{"formula": "tetragonal CoPt4Ni2Cu", "sg": "P4mm", "xc": "r2SCAN", "net spin moment [μB/atom]": 0.67}
{"formula": "tetragonal CoNi2Sn", "sg": "P4/mmm", "xc": "PBEsol+SOC", "net spin moment [μB/atom]": 0.28}
{"formula": "MnCo2Pd5", "sg": "Cmmm", "xc": "r2SCAN", "net spin moment [μB/atom]": 1.18}
{"formula": "monoclinic LiMnI4", "sg": "P2/m", "xc": "rev-vdW-DF2", "net spin moment [μB/atom]": 0.67}
{"formula": "hexagonal Ti3Cu2In3", "sg": "P-62m", "case": "(0001) in-plane biaxial strain of +1.6%", "xc": "TM", "net spin moment [μB/atom]": 0.07}
{"formula": "rhombohedral BiTiF6", "sg": "R-3", "case": "-0.75% [0001] uniaxial strain", "xc": "PBEsol", "net spin moment [μB/atom]": 0.12}
{"formula": "orthorhombic NbCu2CoAl2", "sg": "Pmma", "case": "fixed NbRu2CoAl2 cell", "xc": "HSE06", "net spin moment [μB/atom]": 0.14}
{"formula": "trigonal CrTiSiC3", "sg": "P3m1", "xc": "PBEsol+SOC", "net spin moment [μB/atom]": 0.30}
{"formula": "orthorhombic Mg2Co2Ga", "sg": "Immm", "xc": "r2SCAN", "net spin moment [μB/atom]": 0.34}
{"formula": "Sr2HfNiO6", "sg": "P4/mmm", "xc": "MS0", "net spin moment [μB/atom]": 0.00}
{"formula": "MnFeGe", "sg": "Pmmn", "case": "at 8 GPa", "xc": "HSE06", "net spin moment [μB/atom]": 2.15}
{"formula": "TiRu6Ge6", "sg": "P6/mmm", "case": "on the lattice of TiCo6Ge6", "xc": "r2SCAN", "net spin moment [μB/atom]": 0.11}
{"formula": "cubic Mn4Ru8SbAs3", "sg": "Pm-3m", "case": "-0.75% [001] uniaxial strain", "xc": "r2SCAN", "net spin moment [μB/atom]": 1.00}
{"formula": "trigonal Ta2VSnSe8", "sg": "P3m1", "case": "-3% [11-20] uniaxial strain", "xc": "HSE06", "net spin moment [μB/atom]": 0.12}
{"formula": "orthorhombic Li4FeP2", "sg": "Immm", "xc": "LDA", "net spin moment [μB/atom]": 0.36}
{"formula": "Fe2AlB2", "sg": "Cmmm", "case": "spins up-up-down", "lab value": "Fe2AlB2 (Cmmm): saturation moment per atom = 0.48 μB (2 K, saturation magnetisation)", "xc": "LDA", "net spin moment [μB/atom]": 0.17}